1. Sc2AsSe [No. 123], neutral Se-on-Sc antisite defect (next to 4 As and 2 Se), 32-atom supercell, referenced to the pure elements: r2SCAN meta-GGA energy of formation 5.81 eV
2. Pd3CuGa2 [P4/mmm], (110) surface, 8.9 Å film: TM near-Fermi-level density of states (DOS, window half-width ≈ 0.2 eV) 0.392 states/eV per atom
3. CrFCl2 [No. 71], S dopant on a Cl site, sublattice concentration 1/16: HSE06 hybrid DFT computed widest band gap in the vicinity of the Fermi level 2.471 eV, computed energy gap between occupied and unoccupied states 2.471 eV, total spin magnetic moment of the cell 1 Bohr magnetons, maximum atom-resolved spin moment 2.584 Bohr magnetons
4. CoPtNiSi3 (cobalt platinum nickel silicide) [No. 160], (11-20) surface plane, 5.6 Å thick film: r2SCAN+rVV10 (remark: doubtful: the cells may differ in a second way, such as a distortion that only some of them made, so their differences needn't come from the stated change) work function φ 5.02 eV
5. Ti4MnAu3 [P4/mmm]: PBEsol+DMFT largest long-lived d-shell local moment in the paramagnetic state 0.465 Bohr magnetons, max. instantaneous d moment 1.801 Bohr magnetons
6. V-Cu compound VCu2 [No. 191]: DFT (PBEsol) volume 11.8 Å3/atom
7. Ni2TeSe3 [No. 12]: r2SCAN+D3(BJ) volume 18.9 Å3/atom
8. Na4InBr5, (100) film, about 14 Å thick ({310} on the underlying cubic axes), with Li for the outermost Na: DFT (PBEsol) average nearest-neighbour interatomic distance 2.837 Å, geometric thickness (center to center of the outermost atoms) 12.93 Å, distance from a substituted site to the nearest host atom in the film 2.468 Å
9. CaZnGe (calcium zinc germanide) [No. 194], (11-20) surface plane, 8.5 Å thick film: DFT (PBEsol) surface energy 1.14 J m⁻²
10. antiperovskite Sc3InN [No. 221]: r2SCAN meta-GGA lattice parameter a 4.464 Å, mass per unit volume 4.924 g/cm³, average nearest-neighbour interatomic distance 2.417 Å, average distance d_avg from Sc to the 2 nearest atoms 2.232 Å [experiment: a = 4.448 Å (diffraction)]
11. Sn2GeSi2 [No. 12]: MACE-MPA-0 (machine-learned potential) G_Hill 22.50 GPa, Young's modulus E in the Hill approximation 59.87 GPa, Poisson's ratio (Hill) 0.330, empirically estimated Vickers hardness 3.398 GPa, longitudinal wave velocity of the polycrystalline aggregate 4.382 km s⁻¹, isotropic aggregate VS 2.205 km s⁻¹
12. PtNi2Al3 [P-3m1]: DFT (PBEsol) computed band gap 0.00 eV